* NiAs-type magnesium selenide: PBEsol atomic volume 20.3 Å³/atom
* ferroelectric LiTaO3 [R3c], -1.5% biaxial strain in the (0001) plane: PET-OMat-S (machine-learned potential) atomic volume 10.6 Å³/atom; vs measured: unstrained LiTaO3 (R3c): volume 10.56 Å³/atom (diffraction)